DFT results

| formula | symmetry | system | measured | functional | remark | result |
|---|---|---|---|---|---|---|
| tetragonal BaO₂ | I4/mmm, #139 | - | highest zone-centre phonon 843 cm⁻¹ (powder, Raman) | HSE06 | - | wavenumber of the most intense infrared band (HSE06) 156 cm⁻¹; IR intensity of the strongest mode (HSE06) 631 km/mol per formula unit; volume-normalised total infrared band strength at the HSE06 level 18.35 km/mol per Å³; fraction of the total IR intensity in the strongest line (HSE06) 69 %; maximum phonon frequency ω_max at Γ (HSE06, no NAC) 960 cm⁻¹ |
| ordered MgGeSb₁.₅P₀.₅ | C2, #5 | - | - | r2SCAN | - | V/N 28.7 A^3/atom |
| NaAgGa6 | P4/mmm | (100) surface | - | r2SCAN | - | E_surf 0.69 J/m^2 |
| CuF₆Sr₂ | Cmce, #64 | - | - | r2SCAN+U | - | shear modulus μ 31 GPa; E-modulus 82 GPa |
| ordered Mg₀.₅Hg₀.₅O | R3̄m, #166 | - | - | an optimally tuned hybrid (PBE-based) | - | tuned amount of Fock exchange in the short range 25.1 %; spread of the Wannier function used for tuning 0.93 Å² |
| spinel MgO₄Rh₂ | - | - | - | r2SCAN | - | ΔE_f -1.50 eV/atom |
| Nb₈Os | I4/mmm, #139 | - | - | Eliashberg theory (on r2SCAN's linear response, with PBEsol's spin-orbit correction) | - | r2SCAN electronic specific heat coefficient γ, including any spin-orbit correction 29.89 mJ/(mol K²); anisotropic Migdal–Eliashberg critical temperature T_c (r²SCAN, SOC-corrected where applicable) 3.4 K; EPC constant λ 0.62; r2SCAN-based isotropic Migdal–Eliashberg critical temperature corrected for spin-orbit interaction where applicable 3.3 K; r2SCAN Fermi-surface spread of the superconducting gap Δ_k, including any spin-orbit correction 39 %; London magnetic penetration depth of the defect-free crystal (r2SCAN plus any SOC correction) 41 nm |
| Al₆CoCu₃(101̄2) slab | P3m1, #156 | treated as non-magnetic | - | r2SCAN | - | E_surf 1.52 J/m^2 |
| La₂Sn₅ | Cmmm, #65 | - | - | r2SCAN+rVV10 | - | shear modulus μ 33 GPa; E-modulus 84 GPa |
| ordered BeGeAs₀.₅P₁.₅ | C2, #5 | - | - | HSE06 | - | theoretical E_g 1.47 eV |
| O₄SnZr | Cmmm, #65 | - | - | PBEsol | - | shear modulus μ 91 GPa; E-modulus 237 GPa |
| ordered MgSnAs₀.₅P₁.₅ | C2, #5 | - | - | HSE06 | - | theoretical direct band gap 1.87 eV |
| Ag2InGaTe2Se2 | C2 | - | - | DD-RSH-CAM with spin-orbit coupling | - | theoretical E_g 1.28 eV |
| Mg2Ge3O8 | C2/m | - | - | derived from AMSET without the carriers' screening of phonons (r2SCAN's bands fitted to HSE06's, with spin-orbit coupling), and from the phonons' Boltzmann equation (r2SCAN) | - | n-type zT_max at 900 K with κ_lat extrapolated from 300 K 0.0301 |
| BiCl₂NdO₂ | P4mm, #99 | - | - | HSE06 | 4f levels left out | theoretical direct band gap 3.90 eV |
| Ca₅Ge₆Pd₆ | Im3̄m, #229 | - | - | r2SCAN | - | ρ_ph(300 K) along the best-conducting direction (r2SCAN, SOC-corrected where applicable) 19.11 μΩ cm |